GGA-PBE run on Ta6C2N (P312, No. 149), under biaxial strain of -1.5% in the (0001) plane finished: unit-cell edge length a = 5.299 angstrom, unit-cell parameter c = 5.004 angstrom, density = 15.34 g/cm^3, average distance from each atom to its closest neighbor = 2.162 angstrom, d_min(Ta–first shell) = 2.161 angstrom, distance from Ta to its farthest first-shell neighbor = 2.172 angstrom
GGA-PBEsol run on Y2GeSiO7 (Cm, No. 8), under biaxial strain of -1% in the (001) plane finished: unit-cell edge length a = 6.845 angstrom, unit cell dimension b = 8.952 angstrom, unit-cell parameter c = 4.895 angstrom, density = 4.414 g/cm^3, average distance from each atom to its closest neighbor = 1.780 angstrom, d_min(O–first shell) = 1.635 angstrom
GGA-PBEsol run on MnFePtNi9 (P4mm, No. 99), under biaxial strain of -1.6% in the (110) plane finished: unit-cell edge length a = 3.528 angstrom, unit-cell parameter c = 10.44 angstrom, density = 10.67 g/cm^3, average distance from each atom to its closest neighbor = 2.445 angstrom, d_min(Fe–first shell) = 2.430 angstrom, distance from Fe to its farthest first-shell neighbor = 2.529 angstrom
GGA-PBEsol run on Sr2ZrTiO6 (P4/mcc, No. 124), under biaxial strain of +2% in the (001) plane finished: unit-cell edge length a = 5.718 angstrom, unit-cell parameter c = 8.053 angstrom, density = 5.176 g/cm^3, average distance from each atom to its closest neighbor = 2.123 angstrom, d_min(Sr–first shell) = 2.639 angstrom, distance from Sr to its farthest first-shell neighbor = 3.087 angstrom
GGA-PBE run on Bi3V3N8 (Pm, No. 6) finished: unit-cell edge length a = 8.031 angstrom, unit cell dimension b = 3.326 angstrom, unit-cell parameter c = 9.223 angstrom, density = 6.051 g/cm^3, average distance from each atom to its closest neighbor = 1.920 angstrom, conventional unit cell angle β = 96.65 deg
GGA-PBE run on Sn3C2Ge (I-4m2, No. 119), uniaxial strain ε = +0.75% along [110] finished: unit-cell edge length a = 3.851 angstrom, unit-cell parameter c = 16.42 angstrom, density = 6.177 g/cm^3, average distance from each atom to its closest neighbor = 2.317 angstrom, d_min(Sn–first shell) = 2.258 angstrom, distance from Sn to its farthest first-shell neighbor = 2.572 angstrom
r²SCAN run on MgZn3O4 (Amm2, No. 38), uniaxial strain ε = -1.6% along [010] finished: unit-cell edge length a = 3.222 angstrom, unit cell dimension b = 6.350 angstrom, unit-cell parameter c = 9.218 angstrom, density = 5.009 g/cm^3, average distance from each atom to its closest neighbor = 1.965 angstrom, d_min(O–first shell) = 1.956 angstrom
GGA-PBE run on silver indium molybdate (AgInMo2O8) (I-4, No. 82), 20 GPa finished: unit-cell edge length a = 4.980 angstrom, unit-cell parameter c = 10.56 angstrom, density = 6.880 g/cm^3, average distance from each atom to its closest neighbor = 1.869 angstrom, d_min(O–first shell) = 1.789 angstrom, distance from O to its farthest first-shell neighbor = 1.790 angstrom
GGA-PBE run on GeSi2O6 (C2, No. 5), under biaxial strain of +1.6% in the (001) plane finished: unit-cell edge length a = 8.948 angstrom, unit cell dimension b = 5.085 angstrom, unit-cell parameter c = 5.541 angstrom, density = 2.962 g/cm^3, average distance from each atom to its closest neighbor = 1.645 angstrom, d_min(Ge–first shell) = 1.753 angstrom
r²SCAN run on Ba3TaTi2O9 (P4/mmm, No. 123), under biaxial strain of +2% in the (001) plane finished: unit-cell edge length a = 4.115 angstrom, unit-cell parameter c = 11.99 angstrom, density = 6.808 g/cm^3, average distance from each atom to its closest neighbor = 2.167 angstrom, d_min(Ta–first shell) = 1.975 angstrom, distance from Ta to its farthest first-shell neighbor = 2.057 angstrom
DFT-LDA run on Zn2SnGeO6 (R3, No. 146), under biaxial strain of -2.4% in the (0001) plane finished: unit-cell edge length a = 4.979 angstrom, unit-cell parameter c = 13.94 angstrom, density = 6.960 g/cm^3, average distance from each atom to its closest neighbor = 1.915 angstrom, d_min(Ge–first shell) = 1.858 angstrom, distance from Ge to its farthest first-shell neighbor = 1.937 angstrom
GGA-PBE run on SnGe3S4 (Cmmm, No. 65) finished: unit-cell edge length a = 7.839 angstrom, unit cell dimension b = 11.07 angstrom, unit-cell parameter c = 3.913 angstrom, density = 4.548 g/cm^3, average distance from each atom to its closest neighbor = 2.734 angstrom
r²SCAN run on Si3Ge2Sn (Imm2, No. 44), under biaxial strain of +2.4% in the (001) plane finished: unit-cell edge length a = 4.109 angstrom, unit cell dimension b = 4.129 angstrom, unit-cell parameter c = 16.84 angstrom, density = 4.048 g/cm^3, average distance from each atom to its closest neighbor = 2.461 angstrom, d_min(Sn–first shell) = 2.574 angstrom
GGA-PBEsol run on Ni2AuSn (Cmcm, No. 63), under biaxial strain of -2.4% in the (001) plane finished: unit-cell edge length a = 5.920 angstrom, unit cell dimension b = 8.570 angstrom, unit-cell parameter c = 4.389 angstrom, density = 12.92 g/cm^3, average distance from each atom to its closest neighbor = 2.573 angstrom, d_min(Ni–first shell) = 2.564 angstrom
r²SCAN run on hafnium orthosilicate (HfSiO4) (I41md, No. 109), 5 GPa finished: unit-cell edge length a = 6.328 angstrom, unit-cell parameter c = 5.941 angstrom, density = 7.553 g/cm^3, average distance from each atom to its closest neighbor = 1.795 angstrom, d_min(Si–first shell) = 1.719 angstrom, distance from Si to its farthest first-shell neighbor = 1.951 angstrom [observed: HfSiO4 (zircon type (hafnon), I41/amd) at ambient pressure: density = 6.97 g/cm³ (synthetic)]
DFT-LDA run on sodium lanthanum titanate (NaLaTi2O6) (Pmm2, No. 25), 10 GPa finished: unit-cell edge length a = 3.761 angstrom, unit cell dimension b = 7.633 angstrom, unit-cell parameter c = 3.761 angstrom, density = 5.439 g/cm^3, average distance from each atom to its closest neighbor = 2.030 angstrom, d_min(O–first shell) = 1.834 angstrom
GGA-PBEsol run on LaRh3Ga2 (P6/mmm, No. 191), under biaxial strain of +2% in the (0001) plane finished: unit-cell edge length a = 5.684 angstrom, unit-cell parameter c = 3.749 angstrom, density = 9.294 g/cm^3, average distance from each atom to its closest neighbor = 2.623 angstrom, d_min(Ga–first shell) = 2.491 angstrom, distance from Ga to its farthest first-shell neighbor = 2.491 angstrom
GGA-PBEsol run on Hf5CuSn3 (P63/mcm) finished: unit-cell edge length a = 8.484 angstrom, unit-cell parameter c = 5.756 angstrom, density = 12.14 g/cm^3, average distance from each atom to its closest neighbor = 2.788 angstrom [observed: a = 8.51 Å (X-ray powder diffraction)]
GGA-PBE run on Ta2Nb4AsP5 (Cm, No. 8) finished: unit-cell edge length a = 11.95 angstrom, unit cell dimension b = 3.353 angstrom, unit-cell parameter c = 10.13 angstrom, density = 8.216 g/cm^3, average distance from each atom to its closest neighbor = 2.546 angstrom, conventional unit cell angle β = 106.4 deg
GGA-PBE run on griceite (lithium fluoride) finished: unit-cell edge length a = 4.059 angstrom, density = 2.576 g/cm^3, average distance from each atom to its closest neighbor = 2.030 angstrom, d_min(F–first shell) = 2.030 angstrom, distance from F to its farthest first-shell neighbor = 2.030 angstrom [observed: a = 3.99 Å (fcc, 0 K, extrapolated from room temperature to static limit, zero-point motion removed), density = 2.6 g/cm³ (single crystal, 293 K)]
GGA-PBEsol run on HfZr4V2N7 (Cm, No. 8), under biaxial strain of -1% in the (001) plane finished: unit-cell edge length a = 10.27 angstrom, unit cell dimension b = 3.097 angstrom, unit-cell parameter c = 9.473 angstrom, density = 8.236 g/cm^3, average distance from each atom to its closest neighbor = 2.139 angstrom, d_min(Hf–first shell) = 2.170 angstrom
GGA-PBEsol run on α-germanium monotelluride (R3m, No. 160), uniaxial strain ε = +1.5% along [11-20] finished: unit-cell edge length a = 4.168 angstrom, unit-cell parameter c = 10.41 angstrom, density = 6.311 g/cm^3, average distance from each atom to its closest neighbor = 2.821 angstrom, d_min(Ge–first shell) = 2.821 angstrom, distance from Ge to its farthest first-shell neighbor = 3.134 angstrom [observed: unstrained GeTe (R3m): a = 4.173, c = 10.691 Å (300 K, diffraction), density = 6.14 g/cm³]
GGA-PBEsol run on zirconium titanate (ZrTiO4) (C2/m, No. 12), under biaxial strain of +0.75% in the (010) plane finished: unit-cell edge length a = 12.80 angstrom, unit cell dimension b = 3.842 angstrom, unit-cell parameter c = 6.815 angstrom, density = 4.210 g/cm^3, average distance from each atom to its closest neighbor = 1.909 angstrom, d_min(O–first shell) = 1.756 angstrom [observed: unstrained ZrTiO4 (orthorhombic, Pbcn): density = 5.15 g/cm³ (theoretical density from unit cell)]
GGA-PBE run on fcc nickel finished: unit-cell edge length a = 3.517 angstrom, density = 8.962 g/cm^3, average distance from each atom to its closest neighbor = 2.487 angstrom [observed: a = 3.52 Å (fcc, 298 K), density = 8890 kg/m³, or 8.89 g/cm³ (298 K, 99.6% pure)]
GGA-PBE run on ZrNiGe2 (Pmn21, No. 31) finished: unit-cell edge length a = 3.948 angstrom, unit cell dimension b = 6.094 angstrom, unit-cell parameter c = 5.508 angstrom, density = 7.398 g/cm^3, average distance from each atom to its closest neighbor = 2.507 angstrom, d_min(Ni–first shell) = 2.432 angstrom
GGA-PBEsol run on Sc2In2GaN5 (R3m, No. 160), uniaxial strain ε = +1% along [0001] finished: unit-cell edge length a = 3.181 angstrom, unit-cell parameter c = 39.09 angstrom, density = 6.678 g/cm^3, average distance from each atom to its closest neighbor = 2.235 angstrom, d_min(In–first shell) = 2.296 angstrom, distance from In to its farthest first-shell neighbor = 2.321 angstrom
GGA-PBEsol run on PbSi7C8 (R3m, No. 160), under biaxial strain of -0.5% in the (0001) plane finished: unit-cell edge length a = 3.135 angstrom, unit-cell parameter c = 62.45 angstrom, density = 4.685 g/cm^3, average distance from each atom to its closest neighbor = 1.895 angstrom, d_min(Pb–first shell) = 2.112 angstrom, distance from Pb to its farthest first-shell neighbor = 2.276 angstrom
GGA-PBEsol run on Ge4Si (Imma, No. 74) finished: unit-cell edge length a = 3.983 angstrom, unit cell dimension b = 3.987 angstrom, unit-cell parameter c = 28.14 angstrom, density = 4.735 g/cm^3, average distance from each atom to its closest neighbor = 2.432 angstrom, d_min(Ge–first shell) = 2.421 angstrom
GGA-PBE run on AuCuSn8 (C222, No. 21), uniaxial strain ε = +0.8% along [010] finished: unit-cell edge length a = 6.532 angstrom, unit cell dimension b = 11.92 angstrom, unit-cell parameter c = 6.562 angstrom, density = 7.864 g/cm^3, average distance from each atom to its closest neighbor = 2.824 angstrom, d_min(Sn–first shell) = 2.813 angstrom
GGA-PBEsol run on Fe4AsP (P4mm, No. 99) finished: unit-cell edge length a = 3.491 angstrom, unit-cell parameter c = 5.683 angstrom, density = 7.896 g/cm^3, average distance from each atom to its closest neighbor = 2.247 angstrom, d_min(Fe–first shell) = 2.219 angstrom, distance from Fe to its farthest first-shell neighbor = 2.710 angstrom
GGA-PBE run on Mn2CoNi (Pmmm) finished: unit-cell edge length a = 2.512 angstrom, unit cell dimension b = 3.549 angstrom, unit-cell parameter c = 5.029 angstrom, density = 8.427 g/cm^3, average distance from each atom to its closest neighbor = 2.492 angstrom, d_min(Co–first shell) = 2.502 angstrom
PBE+U run on Y3Fe5GeO14 (P3, No. 143) finished: unit-cell edge length a = 8.033 angstrom, unit-cell parameter c = 5.188 angstrom